{"compound": "Nb8Ru3Cu5", "space_group": "P4mm", "method": "r2SCAN", "cell volume per atom [Å³ per atom]": 15.4}
{"compound": "Zr₁₂Al₅GaN₆", "space_group": "P6̄2m, no. 189", "method": "r2SCAN", "ρ_calc [g/cm^3]": 5.852, "mean nearest-neighbour distance [Å]": 2.444, "a [Å]": 5.620, "c [Å]": 14.35, "average distance from the Ga site to its 12 nearest neighbors [Å]": 3.102}
{"compound": "B₄P₃Bi", "space_group": "Amm2, no. 38", "method": "r2SCAN", "cell volume per atom [Å³ per atom]": 13.6}
{"compound": "AgAlO2", "space_group": "P63/mmc", "method": "WC", "CBM effective mass [m_0]": 0.50}
{"compound": "scandium dioxide", "space_group": "P4₂/mnm, no. 136", "method": "r2SCAN+rVV10", "mean density of states in a window of roughly ±0.2 eV centred on EF [states/eV per atom]": 1.298, "relative total energy (C2/m phase taken as zero) [meV per atom]": 491.3}
{"compound": "cotunnite hafnia", "system": "biaxially strained by +3% in the (001) plane", "method": "GLLB-SC", "computed minimum vertical band gap [eV]": 6.184, "experiment": "unstrained HfO2 (monoclinic, P21/c): smallest direct gap = 5.61 eV (powder, 300 K, diffuse reflectance)"}
{"compound": "AgNi", "space_group": "P4/mmm, no. 123", "method": "v2-sregTM", "589 nm reflectivity [%]": 54.51, "n(589 nm)": 2.338, "optical constant k at λ = 589 nm": 3.069, "n(193 nm)": 1.202, "optical constant k at λ = 193 nm": 1.398}
{"compound": "Ca₂MnRh₃", "space_group": "R3̄m, no. 166", "method": "PBEsol", "a [Å]": 5.432, "c [Å]": 12.11, "ρ_calc [g/cm^3]": 7.146, "mean nearest-neighbour distance [Å]": 2.694}
{"compound": "LiAgGa₂Se₄", "space_group": "I4̄, no. 82", "method": "HISS", "cell volume per atom [Å³ per atom]": 23.9}
{"compound": "octasulfur monoxide", "space_group": "Pca2₁, no. 29", "method": "r2SCAN+D3(BJ)", "maximum distance from S to its first-shell neighbors [Å]": 2.227}
{"compound": "MgZnGe", "space_group": "P6₃/mmc, no. 194", "method": "r2SCAN", "formation energy [eV/atom]": -0.07}
{"compound": "Cd₃Hg₃S₂Se₄", "space_group": "P3m1, no. 156", "method": "M11", "computed minimum vertical band gap [eV]": 4.812}
{"compound": "Ta₂WSi₃C₆", "space_group": "P3m1, no. 156", "method": "vdW-DF3-opt1", "mean density of states in a window of roughly ±0.4 eV centred on EF [states/eV per atom]": 0.264}
{"compound": "calcium nitride fluoride", "space_group": "Fd3̄m, no. 227", "method": "r2SCAN", "formation energy [eV/atom]": -2.28}
{"compound": "CH3Cl3Sn", "space_group": "Pnma", "system": "at 2 GPa", "method": "r2SCAN+D3(BJ)", "remark": "doubtful", "hole conductivity effective mass (directional harmonic mean) [m_0]": 1.205}
{"compound": "PuI3", "space_group": "P63/m", "method": "SCAN+rVV10", "highest spin magnetic moment among all atomic sites [μ_B]": 5.279}
{"compound": "VTi₂SiC₄", "space_group": "P3m1, no. 156", "method": "HSE06", "remark": "doubtful: it includes the strain energy of another functional's geometry", "formation energy [eV/atom]": -0.15}
{"compound": "SrMgNi4Sn2", "space_group": "R-3m", "method": "SevenNet-l3i5 (machine-learned potential)", "cell volume per atom [Å³ per atom]": 18.0}
{"compound": "La₃AgN₃", "space_group": "P4/mmm, no. 123", "method": "PBEsol", "elastic constant C33 [GPa]": 259.4, "elastic constant C44 [GPa]": 51.75, "ν_VRH": 0.277, "polycrystalline longitudinal sound velocity [km/s]": 5.242, "transverse sound velocity vt of the polycrystalline aggregate [km/s]": 2.911, "θD^el [K]": 368.1}
{"compound": "UNi₄Zn", "space_group": "F4̄3m, no. 216", "method": "r2SCAN", "a [Å]": 6.791, "ρ_calc [g/cm^3]": 11.41, "mean nearest-neighbour distance [Å]": 2.522, "minimum first-shell coordination distance d_min of Ni [Å]": 2.375, "maximum distance from Ni to its first-shell neighbors [Å]": 2.427, "experiment": "a = 6.813 Å (powder, X-ray diffraction)"}
{"compound": "BaLaBiZrO6", "space_group": "R3", "method": "r2SCANh", "computed band gap [eV]": 4.40}
{"compound": "Pd₃Pt₃Ge₈", "space_group": "P2/m, no. 10", "system": "P2/m-ordered, unlike-pair fraction 0%", "method": "PBEsol", "computed band gap [eV]": 0.00}
{"compound": "K₂H₄CoS₂O₁₀", "space_group": "P1̄, no. 2", "method": "PBEsol", "cell volume per atom [Å³ per atom]": 11.5}
{"compound": "ordered Cd₀.₂Zn₀.₈O", "space_group": "I4/mmm, no. 139", "system": "biaxially strained by -2% in the (001) plane", "method": "MACE-MPA-0 (machine-learned potential)", "total energy per atom referenced to zero strain [meV per atom]": 5.350, "average of the two in-plane principal stresses (tension taken as positive) [GPa]": -4.169}